When ScAlSi2O7 (C2) (+1.5% biaxial strain in the (100) plane, other dimensions held) is calculated with GLLB-SC, the hole mass (harmonic mean over directions) is 3.043 m_e. We ran PET-OMAD-S (machine-learned potential) on SbInS2Te (Imm2) (remark: without LO-TO splitting) and found that its highest zone-center phonon frequency is 313 cm⁻¹. When S1 Se1 Sn1 (P-3m1) is calculated with GW (G0W0@PBE), the theoretical band gap is 1.2 eV. Experiment gives S1 Se1 Sn1 (alloy, P-3m1) a band gap of 1.59 eV (nanostructure, diffuse reflectance). When orthorhombic GeS (Pnma) is calculated with r2SCAN+rVV10 (remark: doubtful: it includes the strain energy of another functional's geometry), the energy relative to the Cmcm structure is -60.00 meV/atom. When Al5 Ti3 (Pmmm) (+3% biaxial strain in the (001) plane) is calculated with PBEsol, the density of states within about 0.2 eV of the Fermi level is 0.614 states/eV per atom. When Al9 Ta2 Ti1 (Fmmm) is calculated with PET-OMat-S (machine-learned potential), the volume is 16 Å³ per atom. When Mg1 O2 Zn1 (Pmc21) is calculated with rigid-ion Morse (force field), the lowest optical phonon at the zone centre (negative if imaginary) is 96.31 cm⁻¹. When O4 Sc1 Ta1 (Cmc21) is calculated with PBEsol, the theoretical band gap is 3.4 eV.